DFT results

At the HSE06 hybrid DFT level, the (11-20) surface of Zn3S2Te (P3m1) (5.9 Å film) shows an E<sub>surf</sub> of 0.31 J/m².
At the HSEsol level, a two-dimensional structure of indium telluride (InTe) (R-3m, #166) (3-layer stack) shows an average electron effective mass of 0.12 mₑ.
According to r2SCAN meta-GGA, CrNi5 (P-62m) (remark: doubtful) has a G<sub>Hill</sub> of 87.94 GPa, a Hill-averaged Young's modulus of 230.3 GPa, a single-crystal elastic constant C11 of 332.4 GPa, a single-crystal elastic constant C12 of 154.8 GPa, a single-crystal elastic constant C13 of 112.2 GPa and a single-crystal elastic constant C33 of 391.7 GPa.
According to DFT-LDA, the (110) surface plane of Ga (Cmcm, #63) (15.7-Å-thick slab) has an electronic density of states near the Fermi level (within about 0.4 eV) of 0.383 states/eV per atom.
At the DFT (PBEsol) level, a nickel dopant on a germanium site in tantalum germanide (TaGe<sub>2</sub>) (P3<sub>2</sub>12, #153) (1 of 18 replaced) (remark: doubtful: the average over energy may be far from the value at the Fermi level itself, and can even change the other way) shows an electronic density of states near the Fermi level (within about 0.4 eV) of 0.341 states/eV per atom.
According to r2SCAN+D3(BJ), a sheet of Re2SSeTe2 (P-1) (2L) has a directionally averaged hole effective mass (harmonic mean) of 1.974 mₑ.
At the r2SCAN+D3(BJ)-ATM level, N substituting for O (1-fold site) in a sheet of CuSO4 (1 in 16) (remark: not the ground state; doubtful) shows an E<sub>vac</sub> − E<sub>CBM</sub> of 7.40 eV.
According to HSE06 hybrid DFT, tantalum vanadium oxide (Ta<sub>2</sub>VO<sub>6</sub>) (P4<sub>2</sub>/mnm, #136) (remark: not the ground state) has a computed bandgap of 1.37 eV.
According to r2SCAN+rVV10, a nickel dopant on a cobalt site in Mo-Ir-Co compound MoIr<sub>2</sub>Co (Cmcm, #63) (1 of 8 replaced) has a substitutional energy of -0.06 eV.
According to r2SCAN+D3(BJ), a ruthenium dopant on a copper site in copper zinc tin sulfide (Cu<sub>2</sub>ZnSnS<sub>4</sub>) (I-42m, #121) (1 of 8 replaced) has a net spin magnetic moment per cell of 3 μ_B and a highest spin moment of any atom of 1.809 μ_B.
At the optB88-vdW level, a neutral palladium vacancy (next to 4 La and 8 Pd) in La-Pd-Bi compound LaPd<sub>6</sub>Bi (P4/mmm, #123) (32-atom supercell) shows an electronic density of states near the Fermi level (within about 0.4 eV) of 0.396 states/eV per atom.
At the r2SCAN meta-GGA level, the (110) K2IrCl2Br4 surface (#12) (11.5 Å thick film) (remark: doubtful) shows an electronic density of states near the Fermi level (within about 0.2 eV) of 0.382 states/eV per atom.
According to rMS-RPBEl, a (100) film of ZrRu2Si2 (about 8 Å thick (on the ordered crystal's own axes), with Pd for the outermost Ru) has a magnetic moment of 0.08 μB/atom.
At the DFT (PBEsol) level, the (100) surface plane of barium titanium selenide (Ba<sub>2</sub>TiSe<sub>4</sub>) (I4/mmm, #139) (9.8-Å-thick slab) shows an E<sub>vac</sub> − E<sub>CBM</sub> of 4.08 eV.
At the HSE06 hybrid DFT level, a (10-11) film of Rb2HfCl6 (about 12 Å thick ({111} on the underlying cubic axes), with Cs for the outermost Rb) shows a computed bandgap of 5.59 eV.
According to HSE06 hybrid DFT, silver gallium oxide (AgGaO<sub>2</sub>) (I-42d, #122) has a computed bandgap of 1.63 eV. Measurements on AgGaO2 (3-layer polytype, R-3m) find a band gap of 2.5 eV (powder, diffuse reflectance).
According to r2SCAN meta-GGA, the (001) surface plane of scandium molybdenum carbide (Sc<sub>2</sub>Mo<sub>2</sub>C<sub>3</sub>) (C2/m, #12) (15.5-Å-thick slab) has a mean nearest-neighbour distance of 2.101 angstrom, a distance between the top and bottom atomic planes of the slab of 13.70 angstrom and a minimum nearest-neighbour distance of 1.922 angstrom.
At the r2SCAN meta-GGA level, the (100) surface of In4GaP5 (I-4m2) (8.2 Å film) shows a VBM depth below vacuum of 5.42 eV.
According to HSE06 hybrid DFT, an aluminum dopant on a gallium site in Ga<sub>2</sub>Se<sub>2</sub>Te (I4<sub>1</sub>md, #109) (x_Al = 12.5%) has a computed maximum bandgap in the neighbourhood of the Fermi energy of 2.632 eV and a computed HOMO-LUMO energy gap ΔE<sub>HL</sub> of 2.632 eV.
At the AM05 level, calcium zinc gallium silicide (CaZn<sub>2</sub>GaSi) (I-4m2, #119) shows an electronic density of states near the Fermi level (within about 0.4 eV) of 0.256 states/eV per atom.
According to PET-MAD-S 1.6 (machine-learned potential), Mg<sub>3</sub>Zn<sub>2</sub>CdSe<sub>3</sub>Te<sub>3</sub> (Cm, #8) has a bulk modulus of 46 GPa.
At the HISS level, the (110) surface of CdSn3Te4 (P4/mmm) (9.3 Å film) (remark: doubtful) shows a computed bandgap of 0.69 eV. Measurements on CdSn3Te4 (rock salt, Fm-3m) find an optical gap of 0.8 eV (film, 298 K, direct, approximate, optical transmission).
At the r2SCAN meta-GGA level, the Zn-Ga-Al compound Zn<sub>2</sub>Ga<sub>2</sub>Al<sub>3</sub> (C2/m, #12) shows a computed bandgap of 0.00 eV.
According to DFT (PBEsol), the (11-20) surface plane of Ba-Zn compound BaZn (P6<sub>3</sub>/mmc, #194) (11.5-Å-thick slab) has an electronic density of states near the Fermi level (within about 0.2 eV) of 0.794 states/eV per atom.
At the optB88-vdW level, a neutral calcium vacancy in Ca-La-Zn compound CaLaZn (I4mm, #107) (27-atom host supercell, chemical potentials taken from the elemental phases) (remark: doubtful: it includes the strain energy of another functional's geometry) shows an E<sub>f</sub> of 2.15 eV.
At the r2SCAN meta-GGA level, a (100)-oriented film of copper nickel oxide (CuNiO<sub>2</sub>) (approximately 7 Å thick, indexed in the ordered unit cell, with Ag on the outermost Cu sites) (remark: doubtful) shows a work function Φ of 6.07 eV.
At the r2SCAN meta-GGA level, a tin dopant on an aluminum site in strontium aluminum sulfide (SrAl<sub>2</sub>S<sub>4</sub>) (Cccm, #66) (1 of 12 replaced) shows an a-axis lattice constant of 6.028 angstrom, a unit-cell edge length b of 10.57 angstrom, a cell parameter along the c axis of 10.59 angstrom, an average of the 4 shortest interatomic distances from the doping site of 2.544 angstrom and a ΔV/V (per-atom volumes) of 1.722 %.
According to HSE06 hybrid DFT, calcium gallium oxide (Ca<sub>3</sub>GaO) (Pm-3m, #221) has an electronic density of states near the Fermi level (within about 0.4 eV) of 0.458 states/eV per atom.
At the r2SCAN meta-GGA level, an oxygen dopant on a nitrogen site (site 3 of 3) in TaNbCN (P3m1, #156) (1 of 12 replaced) shows a substitutional energy of -1.25 eV.
According to MACE-MPA-0 (machine-learned potential), the (11-20) surface of CoAg (P3m1) (8.1 Å film) has an E<sub>surf</sub> of 1.03 J/m².
According to r2SCAN-L, the Ti-Tl-In-Sn compound Ti<sub>2</sub>TlInSn<sub>2</sub> (Pm, #6) has an electronic density of states near the Fermi level (within about 0.4 eV) of 0.593 states/eV per atom.
According to MS1, a cadmium dopant on a thallium site in Tl<sub>2</sub>TeCl<sub>2</sub>Br<sub>4</sub> (C2/m, #12) (1 of 8 replaced) (remark: doubtful: it includes the strain energy of another functional's geometry) has a substitutional energy of 1.30 eV.